Computed values

We ran PBEsol on Ti3CN2 in C2/m and found that its atomic volume is 9.5 Å³ per atom.
When Ge4Te3Se in R3m is calculated with LDA, the atomic volume is 25.1 Å³ per atom.
When orthorhombic CrVB$_4$ in Immm is calculated with MACE-MPA-0 (machine-learned potential), the atomic volume is 7.6 Å³ per atom.
When tetragonal SnHgCa$_2$ in I4/mmm is calculated with BLYP, the atomic volume is 29.7 Å³ per atom.
We ran r2SCAN on HfTiGeSiO8 in Pm and found that its atomic volume is 10.0 Å³ per atom.
When delta-HfN is calculated with PBEsol, the atomic volume is 11.4 Å³ per atom. As measured, it has a volume of 11.53 Å³/atom (diffraction).
When KO4Br in I41/a is calculated with PBEsol, the atomic volume is 16.6 Å³ per atom. In experiments on KO4Br (Pnma), the volume is 16.50 Å³/atom (diffraction).
We ran MACE-MPA-0+D3(BJ) (machine-learned potential) on tetragonal TaYO$_4$ in I$\bar{4}$m2 and found that its atomic volume is 15.0 Å³ per atom. When TaYO4 (P2/c) is measured, the volume is 12.21 Å³/atom (diffraction).
When triclinic Zn$_4$Cd$_8$SeS$_7$Te$_4$ in P1 is calculated with PET-MAD-S 1.6 (machine-learned potential), the atomic volume is 26.5 Å³ per atom.
When trigonal PdK$_2$C$_2$ in P$\bar{3}$m1 is calculated with PET-OMat-S (machine-learned potential), the atomic volume is 24.7 Å³ per atom.
We ran rVV10 on BN in P-6m2 and found that its atomic volume is 9.1 Å³ per atom. In the lab, BN (F-43m) shows a volume of 5.91 Å³/atom (diffraction).
We ran PBEsol on Ti3Co in Pm-3m and found that its atomic volume is 14.5 Å³ per atom.
When orthorhombic TaB$_2$ in Cmmm is calculated with PBEsol, the atomic volume is 9.0 Å³ per atom. In the lab, TaB2 (P6/mmm) shows a volume of 8.98 Å³/atom (diffraction).
When orthorhombic PdNiSi in Amm2 is calculated with PET-OMat-S (machine-learned potential), the atomic volume is 13.0 Å³ per atom.
We ran PET-OMat-S+D3(BJ) (machine-learned potential) on monoclinic GaIn$_2$As$_3$ in Cc and found that its atomic volume is 26.6 Å³ per atom.
When GeAsSe in Pnna is calculated with PET-OMat-S+D3(BJ) (machine-learned potential), the atomic volume is 25.3 Å³ per atom. In the lab, it shows a volume of 24.94 Å³/atom (diffraction).
We ran PET-OMat-S (machine-learned potential) on tetragonal ZrTiO$_4$ in P$\bar{4}$2$_1$m and found that its atomic volume is 11.9 Å³ per atom.
We ran PET-OMat-S (machine-learned potential) on tetragonal NiRuSi$_4$ in P4/mmm and found that its atomic volume is 14.3 Å³ per atom.
We ran revPBE+D3 on rock-salt BaS in Fm-3m and found that its atomic volume is 33.1 Å³ per atom. When it is measured, the volume is 32.58 Å³/atom (diffraction).
When HfSnS2Se2 in Pm is calculated with MACE-MPA-0+D3(BJ) (machine-learned potential), the atomic volume is 23.8 Å³ per atom.
We ran rev-vdW-DF2 on monoclinic SnHf$_2$S$_6$ in C2/m and found that its atomic volume is 22.5 Å³ per atom.
When orthorhombic Ti$_2$N$_2$O in Cmc2$_1$ is calculated with r2SCAN, the atomic volume is 16.4 Å³ per atom.
We ran GFN1-xTB (tight binding) on orthorhombic SnGe$_2$Si$_5$ in Amm2 and found that its atomic volume is 23.6 Å³ per atom.
When hexagonal Pd$_5$La in P6/mmm is calculated with PET-OMat-S (machine-learned potential), the atomic volume is 18.8 Å³ per atom. When it is measured, the volume is 17.97 Å³/atom (diffraction).
When orthorhombic Al$_2$InP$_3$ in Imm2 is calculated with GFN1-xTB (tight binding), the atomic volume is 23.0 Å³ per atom.
We ran SevenNet-l3i5 (machine-learned potential) on HfSiO4 in Pmma and found that its atomic volume is 23.1 Å³ per atom. In experiments on HfSiO4 (I41/amd), the volume is 10.73 Å³/atom (diffraction).
When α-Bi$_2$Se$_3$ is calculated with PBE+D3(BJ), the atomic volume is 28.1 Å³ per atom. As measured, Bi2Se3 (R-3m) has a volume of 28.38 Å³/atom (diffraction).
We ran PET-OMat-S (machine-learned potential) on hexagonal Co$_6$MgSi$_2$Ge$_4$ in P$\bar{6}$m2 and found that its atomic volume is 12.8 Å³ per atom.
When cubic SrCl$_2$ is calculated with PBEsol, the atomic volume is 27.4 Å³ per atom. Experiment gives SrCl2 (Fm-3m) a volume of 28.30 Å³/atom (diffraction).
When monoclinic As$_2$SSeBrCl in Pm is calculated with PBE+D3(BJ), the atomic volume is 23.7 Å³ per atom.
When orthorhombic BiScO$_2$S in Cmcm is calculated with MACE-MPA-0 (machine-learned potential), the atomic volume is 16.2 Å³ per atom.
We ran PBEsol on orthorhombic AlInSb$_2$ in Pmn2$_1$ and found that its atomic volume is 31.8 Å³ per atom.